HSE06 hybrid DFT gives ordered Cd0.25Hg0.25Zn0.5S in Cm, no. 8 (+1.5% uniaxial strain along [010], other dimensions held) a calculated E_g^dir of 2.022 eV.

HSEsol gives LiNaS in F-43m, no. 216 a calculated E_g^dir of 4.056 eV.

r2SCANh gives SSeSi in Cmmm, no. 65 (at 4 GPa) a calculated E_g^dir of 2.648 eV.

DFT-LDA gives As2STe2 in R-3m, no. 166 a calculated E_g^dir of 0.454 eV.

evGW0@r2SCAN predicts that Br3Rb in P-1, no. 2 (on the lattice of KBr3) has a calculated E_g^dir of 4.447 eV.

In the lab, unstrained O5Ta2 (Amm2) shows a band gap of 4.0 eV (powder, diffuse reflectance). HSE06 hybrid DFT gives O5Ta2 in Cmmm, no. 65 (+4.5% shear strain between [001] and [100]) a calculated E_g^dir of 4.215 eV.

SCAN predicts that Rb2InGaS4 in P2/m has a calculated E_g^dir of 2.110 eV.

HISS predicts that O6PbRaTe in P312, no. 149 has a calculated E_g^dir of 3.996 eV.